## CaMoO4 (calcium molybdenum oxide) (#60)
r²SCAN results
mean atomic volume: 13.4 Å^3/atom
measured: CaMoO4 (I41/a): volume 12.98 Å³/atom (diffraction)

## NaRhSi (P4/nmm)
r²SCAN results
theoretical density: 4.64 g cm⁻³
crystal binding energy relative to isolated atoms: 4.13 eV per atom
DOS at E_F: 0.342 per eV per atom

## AgHgNb (#67)
r²SCAN results
theoretical density: 11.49 g cm⁻³
energy relative to competing phases: 108 meV/atom
crystal binding energy relative to isolated atoms: 3.13 eV per atom
DOS at E_F: 0.53 per eV per atom

## full-Heusler AlFe2Ta (#225), (2 1 0)-oriented surface, spin polarisation off
r²SCAN results
γ_surf: 3.61 J/m2

## AsBr3Rb4 (#4)
HSE results
theoretical bandgap: 1.30 eV

## CsKLi4Se2S (P4/nmm)
HSE results
mean atomic volume: 22.9 Å^3/atom

## Ba5P3 (#62)
r2SCAN+rVV10 results
bulk elastic modulus: 30 GPa

## Gd3LuMgSi3O13 (P63)
HSE results
remark: the magnetic order is undecided
net spin moment: 0.33 μB per atom

## HgMgTe2 (#115)
r2SCAN+rVV10 results
mean atomic volume: 34.0 Å^3/atom

## CsCl-type LaCd (Pm-3m)
r²SCAN results
bulk elastic modulus: 47 GPa

## Ni4Al7Se2 (R-3m), (0001) surface, no spin
r²SCAN results
work function: 6.60 eV

## Ca2HfO13Si3Y2 (#2)
r2SCAN+rVV10 results
formation energy from the elements: -3.52 eV per atom